When B11 TiAu (P4/nmm) (+0.8% uniaxial strain along [001]) is calculated with rev-vdW-DF2, the density of states within about 0.2 eV of the Fermi energy is 0.530 states/eV per atom, the mean carrier speed at the Fermi energy is 4.258 10⁵ m/s, the total energy per atom referenced to zero strain is 0.382 meV per atom and the uniaxial stress (tension positive) is 0.922 GPa.
When Ca2ScS3 (P-3m1) (on the lattice of Ca2YS3) is calculated with PBEsol+SOC, the density of states within about 0.2 eV of the Fermi energy is 0.316 states/eV per atom.
We ran HSE on Nb6WZn (I4/mmm) and found that its density of states within about 0.2 eV of the Fermi energy is 0.881 states/eV per atom.
We ran GGA-PBEsol on TaRhCu4 (F-43m) and found that its density of states within about 0.2 eV of the Fermi energy is 0.337 states/eV per atom, its G_VRH is 92.14 GPa, its Hill Young's modulus EH is 242.6 GPa, its C11 is 360.4 GPa, its C12 is 150.5 GPa and its C44 is 84.47 GPa.
We ran GGA-PBEsol on MgRuAs (P4/nmm) and found that its density of states within about 0.2 eV of the Fermi energy is 0.568 states/eV per atom, its G_VRH is 42.06 GPa, its Hill Young's modulus EH is 111.9 GPa, its C11 is 197.6 GPa, its C12 is 83.72 GPa and its C13 is 62.84 GPa.
When dicobalt carbide (Pnnm) ((001) biaxial strain, ε = -0.75%) is calculated with LAK, the density of states within about 0.2 eV of the Fermi energy is 0.930 states/eV per atom, the total energy per atom referenced to zero strain is 1.126 meV per atom and the average in-plane stress (σxx + σyy)/2 (tensile > 0) is -3.195 GPa.
We ran GGA-PBEsol on Rb2RuClBr5 (I4mm) and found that its density of states within about 0.2 eV of the Fermi energy is 0.610 states/eV per atom, its spin polarisation near the Fermi level is -99.71 %, its G_VRH is 6.68 GPa, its Hill Young's modulus EH is 17.30 GPa, its C11 is 24.46 GPa and its C12 is 6.84 GPa.
When NbRhCu4 (F-43m) (P = 9 GPa) is calculated with r2SCAN+rVV10, the density of states within about 0.2 eV of the Fermi energy is 0.286 states/eV per atom.
We ran HSE on B4N3As (P3m1) ((0001) biaxial strain, ε = -1.2%) and found that its density of states within about 0.2 eV of the Fermi energy is 0.148 states/eV per atom.
We ran HSE on LaMo2Si2N (I4/mmm) and found that its density of states within about 0.2 eV of the Fermi energy is 0.167 states/eV per atom.
We ran r2SCAN+SOC on TaVPd2 (P4mm) and found that its density of states within about 0.2 eV of the Fermi energy is 0.814 states/eV per atom and its mean carrier speed at the Fermi energy is 2.958 10⁵ m/s.
We ran WC on MnCu4In (F-43m) (+3% uniaxial strain along [110]) and found that its density of states within about 0.2 eV of the Fermi energy is 0.314 states/eV per atom, its spin polarisation near the Fermi level is 32.51 % and its largest single-site spin moment (m_max) is 3.991 Bohr magnetons. Measurements on unstrained MnCu4In (P63mc) find an ordered moment of 4.5 μB (for Mn, at 22 K, by neutron diffraction).
We ran vdW-DF3-opt1 on Y2FeZnC (P4/mmm) and found that its density of states within about 0.2 eV of the Fermi energy is 0.413 states/eV per atom.
We ran r2SCAN+rVV10 on ScTiCo4Al2 (P4/mmm) and found that its density of states within about 0.2 eV of the Fermi energy is 0.410 states/eV per atom, its spin polarisation near the Fermi level is 94.55 % and its largest single-site spin moment (m_max) is 0.522 Bohr magnetons.
We ran r2SCAN+D3(BJ)-ATM on LaPdGeN (P4/nmm) and found that its density of states within about 0.2 eV of the Fermi energy is 0.390 states/eV per atom.
When MnInAl2 (I4/mmm) is calculated with LDA+SOC, the density of states within about 0.2 eV of the Fermi energy is 0.509 states/eV per atom, the largest single-site spin moment (m_max) is 2.239 Bohr magnetons and the magnitude of the largest atomic orbital magnetic moment is 0.042 Bohr magnetons.
We ran HSE on CsCl-type CoGa and found that its density of states within about 0.2 eV of the Fermi energy is 0.272 states/eV per atom and its mean carrier speed at the Fermi energy is 6.131 10⁵ m/s.
We ran AM05 on LaAuZnAs2 (P3m1) and found that its density of states within about 0.2 eV of the Fermi energy is 0.034 states/eV per atom.
We ran HSE on Heusler MnCo2Si ((001) biaxial strain, ε = +1%) and found that its density of states within about 0.2 eV of the Fermi energy is 0.242 states/eV per atom, its spin polarisation near the Fermi level is 43.99 %, its largest single-site spin moment (m_max) is 3.497 Bohr magnetons, its total energy per atom referenced to zero strain is 2.395 meV per atom and its average in-plane stress (σxx + σyy)/2 (tensile > 0) is 3.297 GPa. Experimentally, unstrained MnCo2Si (Heusler, Fm-3m) has an ordered moment of 3.57 μB (for Mn).
When PdIn2 (I4/mcm) is calculated with WC (remark: doubtful), the density of states within about 0.2 eV of the Fermi energy is 0.367 states/eV per atom.
We ran GGA-PBEsol on LaYRu2Si2 (P4mm) and found that its density of states within about 0.2 eV of the Fermi energy is 0.732 states/eV per atom, its G_VRH is 50.67 GPa, its Hill Young's modulus EH is 128.4 GPa, its C11 is 205.4 GPa, its C12 is 75.08 GPa and its C13 is 53.52 GPa.
We ran optB88-vdW on Pb2GeSn (Pmm2) (at 3 GPa) and found that its density of states within about 0.2 eV of the Fermi energy is 0.238 states/eV per atom.
We ran HSE on ZrHfGa6 (P4/mmm) (remark: doubtful) and found that its density of states within about 0.2 eV of the Fermi energy is 0.382 states/eV per atom.
When Hf2WAl3 (R-3m) is calculated with r2SCAN+SOC, the density of states within about 0.2 eV of the Fermi energy is 0.577 states/eV per atom.